{"formula": "tetragonal scandium cobalt germanide Sc5Co4Ge", "sg": "P4/mmm", "xc": "HSE03", "remark": "doubtful", "volume [Å³/atom]": 17}
{"formula": "Tl2AsBi", "sg": "I-42d", "case": "+1.2% biaxial strain in the (110) plane", "xc": "PET-OMat-S (machine-learned potential)", "volume [Å³/atom]": 38}
{"formula": "orthorhombic intermetallic Mn5Fe", "sg": "Amm2", "xc": "hybrid DFT (HSE06)", "volume [Å³/atom]": 10}
{"formula": "tetragonal CuZnHgBSe4", "sg": "I-4", "xc": "hybrid DFT (HSE06)", "volume [Å³/atom]": 21}
{"formula": "rhombohedral B5N2P2Sb", "sg": "R3m", "xc": "DFT (r2SCAN)", "volume [Å³/atom]": 11}
{"formula": "monoclinic intermetallic CoIn4Ni8", "sg": "C2/m", "xc": "MACE-MPA-0 (machine-learned potential)", "volume [Å³/atom]": 14}
{"formula": "monoclinic C8H4N2", "sg": "P21/c", "case": "at 1.5 GPa", "xc": "r2SCAN+D3(BJ)", "volume [Å³/atom]": 10, "expt.": "C8H4N2 (P21/c) at ambient pressure: volume = 11.77 Å³/atom (293 K, diffraction)"}
{"formula": "Cu3AgCd2Si2O4Te4", "sg": "C2", "xc": "DFT (PBEsol)", "volume [Å³/atom]": 23}
{"formula": "monoclinic vanadium fluoride VF3", "sg": "C2/m", "xc": "rVV10", "volume [Å³/atom]": 14, "expt.": "VF3 (R-3c): volume = 12.95 Å³/atom (diffraction)"}
{"formula": "cubic intermetallic Co7In", "sg": "Fm-3m", "xc": "MACE-MPA-0 (machine-learned potential)", "volume [Å³/atom]": 12}
{"formula": "Pb3SnSe4", "sg": "C2/m", "case": "at 3 GPa", "xc": "MACE-MPA-0 (machine-learned potential)", "volume [Å³/atom]": 28}
{"formula": "orthorhombic MgGa2SiAs4", "sg": "Aem2", "xc": "SG4", "volume [Å³/atom]": 23}
{"formula": "monoclinic ordered In0.6Ga0.4Sb", "sg": "C2/m", "xc": "DFT (r2SCAN)", "volume [Å³/atom]": 26}
{"formula": "Ni5Ag4", "sg": "I4/m", "xc": "DFT (PBEsol)", "volume [Å³/atom]": 13}
{"formula": "wurtzite MgSe", "sg": "P63mc", "xc": "PET-MAD-S 1.6 (machine-learned potential)", "volume [Å³/atom]": 26}
{"formula": "monoclinic barium copper manganese selenide BaCuMnSe3", "sg": "P21/m", "xc": "SevenNet-0 (machine-learned potential)", "volume [Å³/atom]": 24}
{"formula": "monoclinic intermetallic Co3AuIn5Sn3", "sg": "Cm", "xc": "DFT (PBEsol)", "volume [Å³/atom]": 20}
{"formula": "orthorhombic yttrium manganese germanide YMnGe2", "sg": "Cmcm", "xc": "DFT (r2SCAN)", "remark": "not the ground state; doubtful", "volume [Å³/atom]": 20}
{"formula": "antiperovskite Ba3SnO", "sg": "Pm-3m", "case": "at 2 GPa", "xc": "MACE-MPA-0 (machine-learned potential)", "volume [Å³/atom]": 32, "expt.": "Ba3SnO (Pm-3m) at ambient pressure: volume = 32.34 Å³/atom (diffraction)"}
{"formula": "tetragonal intermetallic Hf8Pt", "sg": "I4/mmm", "xc": "SevenNet-0 (machine-learned potential)", "volume [Å³/atom]": 21}
{"formula": "rhombohedral iridium indium oxide IrIn6O12", "sg": "R-3", "xc": "MACE-MPA-0+D3(BJ) (machine-learned potential)", "volume [Å³/atom]": 13}
{"formula": "Y2Al3Si2", "sg": "C2/m", "case": "-3.6% biaxial strain in the (100) plane", "xc": "DFT (PBEsol)", "volume [Å³/atom]": 18, "expt.": "unstrained Y2Al3Si2 (C2/m): volume = 19.11 Å³/atom (293 K, diffraction)"}
{"formula": "Pd5In", "sg": "Cmmm", "xc": "DFT (r2SCAN)", "volume [Å³/atom]": 16}
{"formula": "monoclinic intermetallic TiAu6Sn", "sg": "C2/m", "case": "+0.75% biaxial strain in the (001) plane", "xc": "DFT (r2SCAN)", "volume [Å³/atom]": 18}